crystal, symmetry, case, theory, calculated band gap [eV], expt.
Sc₃InAlN₅, R3m, -, HSE03, 1.83, -
wurtzite AlAs, P63mc, -, PBE0@PBE, 3.05, AlAs (phase not stated): band gap = 2.24 eV (4 K)
W3MoS4Se4, Cm, -, PBEsol, 0.73, -
CsKHfF₆, P3m1, (0001)-plane biaxial strain: -2.4%, GLLB-SC, 11.89, -
NbSe2, -, "sheet, -1% uniaxial strain along a shortest lattice vector", SCAN, 0.00, -
ZrSSe, -, "sheet, on the lattice of SnSSe", HSE06@PBE, 1.80, -
molybdenum sulfoselenide (MoSeS), C2/m, (100)-plane biaxial strain: +2%, PBE+D3(BJ), 0.71, "MoSeS (Janus 1H monolayer, P3m1): optical gap = 1.75 eV (monolayer, 77 K, photoluminescence)"
indium(II) sulfide (InS), -, "2D sheet, +3.2% in-plane uniaxial strain perpendicular to the shortest lattice vector", HSE06+D3(BJ)-ATM, 2.60, -